As measured, Al4SiC4 (P63mc) has a band gap of 2.5 eV (hexagonal wurtzite-type Al4SiC4, phase modulated spectroscopic ellipsometry). DD-r2SCANH gives alpha-Al4SiC4 a theoretical band gap Eg of 2.2 eV.

DFT-r2SCAN gives Fe7Mo6 (R-3m) a density ρ of 9.29 g/cc, a ΔE vs. competing phases of 129 meV per atom, an atomisation energy per atom of 4.98 eV per atom and an electronic density of states at the Fermi level N(EF) of 0.95 per eV per atom.